DFT results

monoclinic In3PAsSb (Cm, #8) by PBE+D3(BJ) (remark: doubtful: it includes the strain energy of another functional's geometry) → formation enthalpy -0.13 eV per atom
rhombohedral HgCaMg2O4 (R3m, #160), at 15 gigapascals by HSE06 hybrid DFT → calculated band gap E_g 2.84 eV
cubic palladium (Pd) (Im-3m, #229) by r2SCAN meta-GGA → mean density of states in a window of roughly ±0.2 eV centred on E_F 1.247 states/eV per atom, average band velocity magnitude at E_F 4.835 10⁵ m/s
orthorhombic Ni2PtCo (Cmmm, #65) by PET-OMat-S (machine-learned potential) → V/N 12.2 A^3/atom
TiPtS2Se2 (P2/m) by PET-OMAD-S (machine-learned potential) (remark: doubtful: it includes the strain energy of another functional's geometry) → formation enthalpy -0.74 eV per atom
PdCo11 (Pmm2), at 10 GPa by MACE-MPA-0 (machine-learned potential) → V/N 10.8 A^3/atom
trigonal Mo2SeS3 (P3m1, #156), under biaxial strain of -0.8% in the (0001) plane by rev-vdW-DF2 → lattice strain perpendicular to the (0001) planes 0.357 %
rock-salt sodium bromide (Fm-3m, #225) by PBE+D3(BJ) → V/N 25.7 A^3/atom [experiment: volume 26.65 Å³/atom (305 K, diffraction)]
hexagonal La2Be3Sb4 (P-6m2, #187) by PET-MAD-S 1.6 (machine-learned potential) → elastic stiffness coefficient c44 15.49 GPa
K2TaNbO6 (P4mm) by SevenNet-l3i5+D3(BJ) (machine-learned potential) → formation enthalpy -2.62 eV per atom
monoclinic PtVTe4 (P2/m, #10), at 2 gigapascals by r2SCAN+rVV10 → magnetization M 0.30 μ_B/atom
rhombohedral AlGaPSb (R3m, #160) by PET-OMat-S (machine-learned potential) → G_H 33.44 GPa, isotropic Young's modulus in the Voigt–Reuss–Hill (VRH) scheme 84.18 GPa, elastic stiffness coefficient c11 110.8 GPa, elastic stiffness coefficient c12 35.04 GPa, elastic stiffness coefficient c13 27.46 GPa, elastic stiffness coefficient c33 121.7 GPa